{"formula": "half-Heusler lithium zinc arsenide", "xc": "r2SCAN meta-GGA", "a [angstrom]": 5.906, "theoretical density [g/cm^3]": 4.747, "mean nearest-neighbor separation [angstrom]": 2.557, "average bond length from Zn to its 4 closest atoms [angstrom]": 2.557, "expt.": "a = 5.92 Å (antifluorite type), density 4.58 g/cm³ (zincblende)"}
{"formula": "hexagonal HfNiP", "sg": "P6₃/mmc, no. 194", "xc": "r2SCAN meta-GGA", "a [angstrom]": 3.704, "c lattice constant [angstrom]": 7.242, "theoretical density [g/cm^3]": 10.35, "mean nearest-neighbor separation [angstrom]": 2.359}
{"formula": "NiAs-type PtPb", "xc": "r2SCAN meta-GGA", "a [angstrom]": 4.316, "c lattice constant [angstrom]": 5.526, "theoretical density [g/cm^3]": 14.98, "mean nearest-neighbor separation [angstrom]": 2.806, "average bond length from Pb to its 6 closest atoms [angstrom]": 2.849, "expt.": "a = 4.26, c = 5.47 Å (powder X-ray diffraction)"}
{"formula": "trigonal Al₂PSb", "sg": "P3m1, no. 156", "case": "(0001) plane strained biaxially by +3%", "xc": "r2SCAN meta-GGA", "a [angstrom]": 4.224, "c lattice constant [angstrom]": 6.708, "theoretical density [g/cm^3]": 3.311, "mean nearest-neighbor separation [angstrom]": 2.482, "minimum first-shell distance around Sb [angstrom]": 2.634, "longest Sb–neighbour distance in the first coordination sphere [angstrom]": 2.676}
{"formula": "tetragonal LiBaInSb₂", "sg": "I4̄m2, no. 119", "xc": "r2SCAN meta-GGA", "a [angstrom]": 4.523, "c lattice constant [angstrom]": 14.82, "theoretical density [g/cm^3]": 5.508, "mean nearest-neighbor separation [angstrom]": 3.059}
{"formula": "tetragonal MgZn₂SSe₂", "sg": "I4̄m2, no. 119", "xc": "r2SCAN meta-GGA", "a [angstrom]": 3.995, "c lattice constant [angstrom]": 17.06, "theoretical density [g/cm^3]": 4.209, "mean nearest-neighbor separation [angstrom]": 2.425, "minimum first-shell distance around Se [angstrom]": 2.453, "longest Se–neighbour distance in the first coordination sphere [angstrom]": 2.541}
{"formula": "monoclinic In₄HgSeTe₂", "sg": "P2/m, no. 10", "xc": "r2SCAN meta-GGA", "a [angstrom]": 7.247, "b-axis lattice constant [angstrom]": 4.352, "c lattice constant [angstrom]": 7.620, "theoretical density [g/cm^3]": 7.276, "mean nearest-neighbor separation [angstrom]": 2.984, "angle between the a and c axes of the conventional cell [deg]": 109.3}
{"formula": "orthorhombic Ga₃AlP₂As₂", "sg": "Cmm2, no. 35", "xc": "r2SCAN meta-GGA", "a [angstrom]": 7.864, "b-axis lattice constant [angstrom]": 7.865, "c lattice constant [angstrom]": 5.566, "theoretical density [g/cm^3]": 4.322, "mean nearest-neighbor separation [angstrom]": 2.394}
{"formula": "monoclinic ScB₃N₄", "sg": "Pm, no. 6", "xc": "r2SCAN meta-GGA", "a [angstrom]": 4.456, "b-axis lattice constant [angstrom]": 2.645, "c lattice constant [angstrom]": 5.535, "theoretical density [g/cm^3]": 3.396, "mean nearest-neighbor separation [angstrom]": 1.556, "angle between the a and c axes of the conventional cell [deg]": 90.83}
{"formula": "Ru5Pt3", "sg": "P-6m2", "xc": "r2SCAN meta-GGA", "a [angstrom]": 2.722, "c lattice constant [angstrom]": 17.73, "theoretical density [g/cm^3]": 15.92, "mean nearest-neighbor separation [angstrom]": 2.646}
{"formula": "cubic LiTiRhPb", "sg": "F4̄3m, no. 216", "case": "at 2.5 GPa", "xc": "r2SCAN meta-GGA", "a [angstrom]": 6.317, "theoretical density [g/cm^3]": 9.617, "mean nearest-neighbor separation [angstrom]": 2.735, "minimum first-shell distance around Li [angstrom]": 2.735, "longest Li–neighbour distance in the first coordination sphere [angstrom]": 2.735, "volumetric strain [%]": -1.861}
{"formula": "rhombohedral Cu₅Ge", "sg": "R32, no. 155", "xc": "r2SCAN meta-GGA", "a [angstrom]": 4.455, "c lattice constant [angstrom]": 12.57, "theoretical density [g/cm^3]": 8.998, "mean nearest-neighbor separation [angstrom]": 2.565}
{"formula": "La3Y3Zn3Mg2Al", "sg": "Imm2", "xc": "r2SCAN meta-GGA", "a [angstrom]": 5.284, "b-axis lattice constant [angstrom]": 15.96, "c lattice constant [angstrom]": 7.509, "theoretical density [g/cm^3]": 5.009, "mean nearest-neighbor separation [angstrom]": 3.192}
{"formula": "hexagonal close-packed aluminium", "xc": "DFT (PBEsol)", "a [angstrom]": 2.840, "c lattice constant [angstrom]": 4.671, "theoretical density [g/cm^3]": 2.747, "mean nearest-neighbor separation [angstrom]": 2.840, "expt.": "Al (cubic, Fm-3m): density 2.7 g/cm³ (293 K)"}
{"formula": "tetragonal Co₃CuAl₂", "sg": "P4mm, no. 99", "case": "(001) plane strained biaxially by -1.5%", "xc": "DFT (PBEsol)", "a [angstrom]": 2.749, "c lattice constant [angstrom]": 8.951, "theoretical density [g/cm^3]": 7.224, "mean nearest-neighbor separation [angstrom]": 2.419, "minimum first-shell distance around Cu [angstrom]": 2.463, "longest Cu–neighbour distance in the first coordination sphere [angstrom]": 3.089}
{"formula": "hexagonal WMo₃Ru₄", "sg": "P6̄m2, no. 187", "xc": "DFT (PBEsol)", "a [angstrom]": 2.743, "c lattice constant [angstrom]": 17.63, "theoretical density [g/cm^3]": 12.66, "mean nearest-neighbor separation [angstrom]": 2.710}
{"formula": "tetragonal RbCaH₂F", "sg": "P4/mmm, no. 123", "xc": "r2SCAN meta-GGA", "a [angstrom]": 4.492, "c lattice constant [angstrom]": 4.463, "theoretical density [g/cm^3]": 2.702, "mean nearest-neighbor separation [angstrom]": 2.424, "minimum first-shell distance around Ca [angstrom]": 2.232, "longest Ca–neighbour distance in the first coordination sphere [angstrom]": 2.246}
{"formula": "monoclinic In₄SnO₈", "sg": "C2/m, no. 12", "xc": "r2SCAN meta-GGA", "remark": "doubtful: two programs disagree under PBEsol", "a [angstrom]": 13.21}
{"formula": "Ba2Cu2CoO2Se2", "sg": "I4/mmm", "xc": "r2SCAN meta-GGA", "remark": "doubtful: the run may have ended in a false, metastable or unconverged electronic or spin state", "a [angstrom]": 4.083, "c lattice constant [angstrom]": 19.92, "theoretical density [g/cm^3]": 6.509, "mean nearest-neighbor separation [angstrom]": 2.402}
{"formula": "orthorhombic HfZrTa₂N₄", "sg": "Pmm2, no. 25", "xc": "r2SCAN meta-GGA", "a [angstrom]": 3.047, "b-axis lattice constant [angstrom]": 5.524, "c lattice constant [angstrom]": 5.302, "theoretical density [g/cm^3]": 12.80, "mean nearest-neighbor separation [angstrom]": 2.217}
{"formula": "Na2PdF6", "sg": "P-3m1", "case": "at 5 GPa", "xc": "r2SCAN meta-GGA", "a [angstrom]": 5.375, "c lattice constant [angstrom]": 3.991, "theoretical density [g/cm^3]": 4.430, "mean nearest-neighbor separation [angstrom]": 2.022, "mean distance d_avg of the 12 nearest atoms from the Na site [angstrom]": 2.583}
{"formula": "monoclinic ZrSSe", "sg": "P2₁/m, no. 11", "case": "(100) plane strained biaxially by -1.5%", "xc": "HSE06+D3", "a [angstrom]": 6.237, "b-axis lattice constant [angstrom]": 3.665, "c lattice constant [angstrom]": 6.335, "theoretical density [g/cm^3]": 4.639, "mean nearest-neighbor separation [angstrom]": 2.579, "minimum first-shell distance around Se [angstrom]": 2.664}
{"formula": "Ba4Ge3O10", "sg": "I4/mmm", "case": "+1.5% uniaxial strain along [110]", "xc": "HSE06 hybrid DFT", "a [angstrom]": 3.964, "c lattice constant [angstrom]": 28.52, "theoretical density [g/cm^3]": 6.875, "mean nearest-neighbor separation [angstrom]": 2.119, "minimum first-shell distance around O [angstrom]": 1.856, "longest O–neighbour distance in the first coordination sphere [angstrom]": 1.982}
{"formula": "orthorhombic WCoPt", "sg": "Imm2, no. 44", "xc": "r2SCAN meta-GGA", "a [angstrom]": 2.702, "b-axis lattice constant [angstrom]": 3.702, "c lattice constant [angstrom]": 8.181, "theoretical density [g/cm^3]": 17.77, "mean nearest-neighbor separation [angstrom]": 2.610, "minimum first-shell distance around Pt [angstrom]": 2.633}
{"formula": "orthorhombic Co₃Ga₂Ge", "sg": "Cmmm, no. 65", "xc": "r2SCAN meta-GGA", "a [angstrom]": 4.045, "b-axis lattice constant [angstrom]": 12.15, "c lattice constant [angstrom]": 2.858, "theoretical density [g/cm^3]": 9.193, "mean nearest-neighbor separation [angstrom]": 2.448, "minimum first-shell distance around Co [angstrom]": 2.417}
{"formula": "rhombohedral Ga₃AlN₂P₂", "sg": "R3m, no. 160", "xc": "r2SCAN meta-GGA", "a [angstrom]": 3.519, "c lattice constant [angstrom]": 34.84, "theoretical density [g/cm^3]": 4.348, "mean nearest-neighbor separation [angstrom]": 2.049}
{"formula": "tetragonal ZrMoN", "sg": "P4/nmm, no. 129", "case": "at 8 GPa", "xc": "r2SCAN meta-GGA", "a [angstrom]": 3.185, "c lattice constant [angstrom]": 7.727, "theoretical density [g/cm^3]": 8.521, "mean nearest-neighbor separation [angstrom]": 2.199, "minimum first-shell distance around N [angstrom]": 2.174, "longest N–neighbour distance in the first coordination sphere [angstrom]": 2.259}
{"formula": "wurtzite beryllium sulphide", "case": "at 8 GPa", "xc": "r2SCAN meta-GGA", "a [angstrom]": 3.353, "c lattice constant [angstrom]": 5.537, "theoretical density [g/cm^3]": 2.530, "mean nearest-neighbor separation [angstrom]": 2.059, "minimum first-shell distance around S [angstrom]": 2.059, "longest S–neighbour distance in the first coordination sphere [angstrom]": 2.067, "expt.": "BeS (cubic, F-43m) at ambient pressure: density 2.36 g/cm³ (298 K)"}
{"formula": "defect zincblende Si₃P₄", "xc": "r2SCAN meta-GGA", "a [angstrom]": 5.076, "theoretical density [g/cm^3]": 2.642, "mean nearest-neighbor separation [angstrom]": 2.271, "minimum first-shell distance around Si [angstrom]": 2.271, "longest Si–neighbour distance in the first coordination sphere [angstrom]": 2.271, "expt.": "Si3P4 (P-43m): a = 5.04 Å (nanostructure, powder X-ray diffraction)"}
{"formula": "tetragonal CuInSiS₄", "sg": "I4̄, no. 82", "case": "(001) plane strained biaxially by -1%", "xc": "r2SCAN meta-GGA", "a [angstrom]": 5.540, "c lattice constant [angstrom]": 9.864, "theoretical density [g/cm^3]": 3.671, "mean nearest-neighbor separation [angstrom]": 2.208, "minimum first-shell distance around Cu [angstrom]": 2.296, "longest Cu–neighbour distance in the first coordination sphere [angstrom]": 2.296}
{"formula": "ScGaAlN3", "sg": "P3m1", "case": "-1% uniaxial strain along [1-100]", "xc": "r2SCAN meta-GGA", "a [angstrom]": 3.006, "c lattice constant [angstrom]": 7.355, "theoretical density [g/cm^3]": 5.263, "mean nearest-neighbor separation [angstrom]": 2.089, "minimum first-shell distance around Sc [angstrom]": 2.182, "longest Sc–neighbour distance in the first coordination sphere [angstrom]": 2.199}
{"formula": "tetragonal AuCu₂Zn", "sg": "P4/mmm, no. 123", "xc": "r2SCAN meta-GGA", "a [angstrom]": 3.815, "theoretical density [g/cm^3]": 11.96, "mean nearest-neighbor separation [angstrom]": 2.663}